Calculated properties

Q: What does SevenNet-0 (machine-learned potential) give for rhombohedral YRb₃Cl₆ in #148 (on the lattice of Rb3LaCl6)?
A: The minimum optical phonon frequency ω_min at the Γ point (imaginary modes negative) is 34.43 cm⁻¹.

Q: What does HSE give for triclinic Sn₃Zn₄GeN₈ in #1 (at 15 GPa)?
A: The calculated bandgap is 2.08 eV.

Task: estimate the GGA-PBEsol result for tetragonal K₂NaF₃ in #139.
Answer: CBM effective mass 0.56 m_0

Q: What does r²SCAN give for ZnRuGa in Pmmm?
A: The atomic volume is 16.6 A^3/atom.

Q: What does r²SCAN give for HgCd4SeTe4 in R3m (-0.75% biaxial strain in the (0001) plane)?
A: The calculated bandgap is 0.38 eV.

Q: What does AM05 give for tetragonal In₂BaSb in #99?
A: The atomic volume is 32.5 A^3/atom.

Task: estimate the rVV10 result for orthorhombic Lu₃MgO in #47 (remark: doubtful: it includes the strain energy of another functional's geometry).
Answer: formation enthalpy -1.13 eV/atom

Task: estimate the GGA-PBEsol result for hexagonal Al₃Pd₂Y in #191 (+3% biaxial strain in the (10-10) plane, other dimensions held).
Answer: average DOS within approximately ±0.2 eV of the Fermi level 0.428 states/eV per atom, energy relative to the unstrained structure 27.54 meV/atom and average in-plane stress (σ_xx + σ_yy)/2 (tensile > 0) 7.938 GPa

Task: estimate the DD-r2SCANH result for rhombohedral GaCdAsSe in #160.
Answer: calculated bandgap 1.07 eV

Q: What does RPA@r2SCAN give for cubic GaBi₃O in #221?
A: The formation enthalpy is -0.02 eV/atom.

Q: What does vdW-DF-cx give for tetragonal CoCu₂GeSe₄ in #121?
A: The largest local magnetic moment (spin contribution) is 1.993 μ_B.

Q: What does r²SCAN give for tetragonal NaBTiO₄ in #82 (remark: doubtful)?
A: The hole effective mass m_h* harmonically averaged over directions is 3.617 m_0.

Task: estimate the LDA result for tetragonal Pt₂NbMg in #123.
Answer: incompressibility 192 GPa

Task: estimate the QSGW result for MgPbF6 in R-3.
Answer: calculated E_g (direct) 9.165 eV

Task: estimate the PBEsol+DMFT result for orthorhombic Ni₂CoMn₃ in #47 (remark: not the ground state).
Answer: largest lasting magnetic moment of any d shell in the paramagnetic regime 2.290 μ_B and highest instantaneous on-site magnetic moment of the d electrons 2.861 μ_B

Q: What does GGA-PBEsol give for α-Sn in #227 (-0.5% biaxial strain in the (110) plane)?
A: The atomic volume is 34.8 A^3/atom.
In experiments on unstrained Sn (Fd-3m), the volume is 34.19 Å³/atom (diffraction).

Task: estimate the HSE03 result for VCr2 in Fd-3m.
Answer: calculated bandgap 0.00 eV

Q: What does HSE06+D3 give for trigonal TiAs₂O₆F₂ in #164 (on the lattice of HfAs2O6F2) (remark: without LO-TO splitting)?
A: The highest-frequency Γ mode without LO–TO splitting is 1000 cm⁻¹.

Q: What does PET-OMat-S (machine-learned potential) give for trigonal NaGeAs in #156?
A: The atomic volume is 24.5 A^3/atom.

Task: estimate the AM05 result for orthorhombic Ni₄FeMn in #47.
Answer: average DOS within approximately ±0.4 eV of the Fermi level 1.441 states/eV per atom, spin polarization ratio near the Fermi energy -8.43 % and largest local magnetic moment (spin contribution) 2.844 μ_B

Q: What does SevenNet-l3i5 (machine-learned potential) give for trigonal CuAgPt in #156 (remark: without LO-TO splitting)?
A: The highest-frequency Γ mode without LO–TO splitting is 210 cm⁻¹.

Q: What does HSE give for Mg2GaSn in I4/mmm?
A: The incompressibility is 48 GPa.

Task: estimate the GGA-PBEsol result for orthorhombic AlGa₄P₄Sb in #44 (remark: without LO-TO splitting).
Answer: highest-frequency Γ mode without LO–TO splitting 431 cm⁻¹

Q: What does MS-PBEl give for trigonal TiNbZrN₃ in #164?
A: The calculated bandgap is 0.00 eV.